intermetallic TaNb15 (Cmmm) by r2SCAN -> elastic constant C11 257 GPa, elastic constant C12 138 GPa, elastic constant C13 135 GPa, elastic constant C22 208 GPa, elastic constant C23 181 GPa, elastic constant C33 215 GPa
RbC4N5 (P21/c) by r2SCAN -> average volume per atom 17.3 Å^3/atom [expt.: volume = 16.81 Å³/atom (100 K, diffraction)]
CsLiCrO4 (cesium lithium chromate) (P21/c) by r2SCAN -> dNN(Cr–O) 1.63 Å, dNN(Li–O) 1.92 Å, dNN(Cs–O) 3.03 Å
Sc3Fe4P4 (scandium iron phosphide) (Immm) by r2SCAN (remark: metallic, and in good metals electrons carry most of the heat) -> B/G 1.53, longitudinal wave speed cL 6.27 km s⁻¹, shear sound velocity 3.70 km s⁻¹, average sound velocity 4.10 km s⁻¹, Debye temperature θD 507 K, minimum lattice contribution to the thermal conductivity 1.3 W/mK